Calculated properties

Compound; Space group; Case; Theory; Calculated VBM–CBM gap [eV]; experiment
Rb3TaS4; I-43m; -; HSE06; 3.60; -
CClN; Pmmn; -; DD-r2SCANH; 9.93; -
Mg3HgZn4Se8; P3m1; -3% biaxial strain in the (0001) plane; GLLB-SC; 1.33; -
orthorhombic PbZn₃SSe₃; #25; uniaxial strain ∥ [010]: +0.5%; MN12-SX; 1.34; -
monoclinic Li₃Y₃Pd₂PtSi₃; #8; Imm2-type ordering; LC-ωPBE; 4.75; -
rhombohedral LuAlH₆; #166; -; HSEsol; 2.78; -
GeSeS; P2/m; -; PBEsol; 0.00; -
rhombohedral sodium bismuth titanate; #146; -; r²SCAN; 3.02; Bi0.5Na0.5TiO3 (rhombohedral perovskite, R3c): band gap 3.3 eV
NbCrMo4; Cmmm; -; HSE06; 0.00; -
monoclinic MoVPt₂S₈; #3; -; r2SCAN+rVV10; 0.00; -
orthorhombic Mo₃RuCN; #44; uniaxial strain ∥ [100]: +0.5%; r²SCAN; 0.00; -
tetragonal CuPN₂; #122; under biaxial strain of -0.8% in the (100) plane; DD-PBE0; 3.17; -